{"compound": "MgAg6Al", "space_group": "P4/mmm", "method": "DFT-r2SCAN", "volume [Å^3/atom]": 17.0}
{"compound": "Y3NiRh", "space_group": "P2_1/m, No. 11", "method": "DFT-r2SCAN", "volume [Å^3/atom]": 23.1}
{"compound": "indium monoantimonide (InSb)", "method": "r2SCAN+rVV10", "volume [Å^3/atom]": 34.6, "measured": "volume 33.98 Å³/atom (diffraction)"}
{"compound": "Ba15CuHf16O48", "space_group": "I4mm, No. 107", "method": "DFT-PBEsol", "volume [Å^3/atom]": 14.4}
{"compound": "Zr12V12BC17", "space_group": "C2/m, No. 12", "system": "NM calculation", "method": "DFT-r2SCAN", "volume [Å^3/atom]": 12.5}
{"compound": "Ta3C2", "space_group": "R-3m, No. 166", "method": "DFT-r2SCAN", "volume [Å^3/atom]": 12.7}
{"compound": "Ba3Zn5In2O11", "space_group": "F-43m, No. 216", "method": "DFT-HSE06", "volume [Å^3/atom]": 14.2, "measured": "volume 14.19 Å³/atom (diffraction)"}
{"compound": "BaAlGeH", "space_group": "P3m1", "method": "DFT-r2SCAN", "volume [Å^3/atom]": 21.5, "measured": "volume 21.32 Å³/atom (300 K, diffraction)"}
{"compound": "chalcopyrite copper aluminium disulphide", "space_group": "I-42d, No. 122", "method": "DFT-HSE06", "volume [Å^3/atom]": 18.7, "measured": "volume 18.57 Å³/atom (diffraction)"}
{"compound": "dipotassium dimolybdate (K2Mo2O7)", "space_group": "P-1, No. 2", "method": "DFT-r2SCAN", "volume [Å^3/atom]": 16.0, "measured": "volume 15.79 Å³/atom (diffraction)"}
{"compound": "cubic cadmium peroxide", "method": "DFT-HSE06", "volume [Å^3/atom]": 12.5}
{"compound": "Mg7Zn4GeO12", "space_group": "P3m1, No. 156", "method": "r2SCANh", "volume [Å^3/atom]": 9.7}
{"compound": "Ca8Mn8HfSi7O32", "space_group": "Cm", "method": "DFT-HSE06", "volume [Å^3/atom]": 13.0}
{"compound": "Li4PtIn", "space_group": "P6/mmm, No. 191", "method": "DFT-r2SCAN", "volume [Å^3/atom]": 15.5}
{"compound": "hexagonal TlZnF3", "method": "DFT-r2SCAN", "volume [Å^3/atom]": 14.5}
{"compound": "Sc6O", "space_group": "P-31m", "method": "r2SCAN+rVV10", "volume [Å^3/atom]": 20.7}
{"compound": "Hf27Zr26TaN54", "space_group": "P-1", "method": "DFT-r2SCAN", "volume [Å^3/atom]": 11.8}
{"compound": "Cs2PbTe3", "space_group": "Pnma, No. 62", "method": "r2SCAN+rVV10", "volume [Å^3/atom]": 42.9}
{"compound": "MgNiAl4", "space_group": "Cmcm", "method": "DFT-r2SCAN", "volume [Å^3/atom]": 16.2}
{"compound": "NiIr2O6", "space_group": "P321, No. 150", "method": "DFT-r2SCAN", "volume [Å^3/atom]": 9.9}
{"compound": "LiPt2Bi4", "space_group": "R-3m, No. 166", "method": "r2SCAN+D4", "volume [Å^3/atom]": 24.7}
{"compound": "AgHf8Ti15O48", "space_group": "Cm", "method": "DFT-r2SCAN", "volume [Å^3/atom]": 11.5}
{"compound": "ZnAu2O4", "space_group": "I4_1/amd, No. 141", "method": "DFT-PBEsol", "volume [Å^3/atom]": 14.1}
{"compound": "YNi3Ge2", "space_group": "P6/mmm, No. 191", "method": "DFT-r2SCAN", "volume [Å^3/atom]": 14.7}